{"formula": "MnTiO3", "sg": "R3c", "xc": "PBE+U", "net spin moment [Bohr magnetons per atom]": 0.0}
{"formula": "As2Hf3Te2", "sg": "R-3m, No. 166", "xc": "r²SCAN+rVV10", "V/N [Å^3/atom]": 24}
{"formula": "CsCl-type CeTe", "xc": "PBE", "E_f [eV/atom]": -1.2, "experiment": "CeTe (Fm-3m): formation enthalpy = -72 kcal/mol (298 K)"}
{"formula": "NaAgMoO4", "sg": "Cmcm", "xc": "r²SCAN", "compression modulus [GPa]": 50}
{"formula": "B2BeS4", "sg": "P-42m, No. 111", "xc": "HSEsol", "net spin moment [Bohr magnetons per atom]": 0.0}
{"formula": "Ra2MgF6", "sg": "I4/mmm", "xc": "r²SCAN0", "calculated lowest direct bandgap [eV]": 9.99, "density [g/cm^3]": 7.01, "formation energy ΔEcp relative to the most competing phases [meV/atom]": 1}
{"formula": "Cs2GaGdO4", "sg": "P21, No. 4", "xc": "r²SCAN", "remark": "the magnetic order is undecided", "maximum local moment m_max [μB]": 6.79, "magnetization [T]": 0.49, "energy change from FM to the most stable non-FM ordering [meV per magnetic atom]": 0.0}
{"formula": "AgCrP2S6", "sg": "P2/c", "xc": "r²SCAN+rVV10", "V/N [Å^3/atom]": 20, "experiment": "volume = 20.25 Å³/atom (293 K, diffraction)"}
{"formula": "CaSbSr", "sg": "I4/mmm, No. 139", "case": "NM calculation", "xc": "r²SCAN", "calculated lowest direct bandgap [eV]": 0.39}
{"formula": "ClF4HgRb3", "sg": "P4/mmm, No. 123", "xc": "r²SCAN", "density [g/cm^3]": 4.37, "cohesive energy per atom [eV/atom]": 3.17}
{"formula": "F5KTi", "sg": "Imma, No. 74", "xc": "r²SCAN+U", "V/N [Å^3/atom]": 16}
{"formula": "Pb3Yb5", "sg": "P63/mcm, No. 193", "xc": "r²SCAN", "maximum local moment m_max [μB]": 0.21, "magnetization [T]": 0.06, "magnitude of the spin polarization at the Fermi level [%]": 73, "energy change from FM to the most stable non-FM ordering [meV per magnetic atom]": 0.0}